DFT results

Calculations on MgTlSbBr<sub>6</sub> in #149 (at 2 GPa) with r2SCAN yield an average volume per atom of 31.8 Å3/atom.
With WC, we obtain for tetragonal GeS2 in I-42d an average volume per atom of 23.2 Å3/atom. Measurements on it find a volume of 22.88 Å³/atom (diffraction).
Calculations on C<sub>18</sub>H<sub>8</sub>N<sub>4</sub>O<sub>2</sub> in #14 (at 4 GPa) with HSE06+D3(BJ) yield an average volume per atom of 8.4 Å3/atom. In experiments on C18H8N4O2 (P21/c) at ambient pressure, the volume is 10.16 Å³/atom (296 K, diffraction).
With PET-OMat-S (machine-learned potential), we obtain for Rh<sub>3</sub>RbO<sub>6</sub> in #12 an average volume per atom of 16.5 Å3/atom.
Calculations on Pd<sub>5</sub>Co<sub>2</sub>Fe in #65 with PBEsol yield an average volume per atom of 13.3 Å3/atom.
With PBEsol, we obtain for PtZrSi<sub>3</sub> in #10 an average volume per atom of 16.4 Å3/atom.
Calculations on beryllium telluride (BeTe) in #216 (+2.4% uniaxial strain along [110]) with LDA yield an average volume per atom of 21.7 Å3/atom.
Calculations on GeTeS<sub>4</sub> in #10 with r2SCAN+D3(BJ) yield an average volume per atom of 22.1 Å3/atom.
Calculations on CSe2 in P42/mnm with SCAN+rVV10 yield an average volume per atom of 30.1 Å3/atom.
Calculations on CuCd2GaS4 in I-42m with HSE06 yield an average volume per atom of 22.1 Å3/atom.
With PET-OMat-S (machine-learned potential), we obtain for V<sub>2</sub>WTaC<sub>4</sub> in #12 an average volume per atom of 10.0 Å3/atom.
Calculations on PdPt<sub>3</sub>S<sub>8</sub> in #166 with rev-vdW-DF2 yield an average volume per atom of 19.8 Å3/atom.
With r2SCAN50, we obtain for GaIn<sub>3</sub>As<sub>4</sub> in #38 (+3% biaxial strain in the (001) plane) an average volume per atom of 28.3 Å3/atom.
With r2SCAN, we obtain for Al<sub>4</sub>CuCaGe<sub>2</sub> in #166 an average volume per atom of 19.2 Å3/atom.
With MACE-MPA-0 (machine-learned potential), we obtain for AuVZr<sub>2</sub> in #123 an average volume per atom of 19.2 Å3/atom.
With r2SCAN, we obtain for oxide argyrodite Li<sub>6</sub>PO<sub>5</sub>Br (+0.5% biaxial strain in the (001) plane) an average volume per atom of 10.9 Å3/atom.
Calculations on Al<sub>2</sub>AgLiSe<sub>4</sub> in #82 with HSE06 yield an average volume per atom of 24.0 Å3/atom.
Calculations on gahnite (zinc aluminate) with r2SCAN yield an average volume per atom of 9.4 Å3/atom. In the lab, it shows a volume of 9.44 Å³/atom (diffraction).
Calculations on Rh<sub>8</sub>Fe<sub>2</sub>NbZrMg<sub>4</sub> in #139 with PBEsol yield an average volume per atom of 14.6 Å3/atom.
Calculations on SbGa<sub>3</sub>P<sub>2</sub>As<sub>2</sub> in #160 with r2SCAN yield an average volume per atom of 23.8 Å3/atom.
With r2SCAN+D3(BJ)-ATM, we obtain for C14H12Br4 in P-1 (at 1 GPa) an average volume per atom of 11.5 Å3/atom. As measured, C14H12Br4 (P-1) at ambient pressure has a volume of 12.28 Å³/atom (100 K, diffraction).
With PBEsol, we obtain for AlIn<sub>4</sub>N<sub>3</sub>As<sub>2</sub> in #8 (-1% uniaxial strain along [010]) an average volume per atom of 18.3 Å3/atom.
Calculations on H4MnSb3NS6 in R3 with r2SCAN yield an average volume per atom of 19.9 Å3/atom.
Calculations on RuScSr<sub>2</sub>O<sub>6</sub> in #123 (P4/mmm order with 33% unlike pairs) with SevenNet-0 (machine-learned potential) yield an average volume per atom of 13.2 Å3/atom.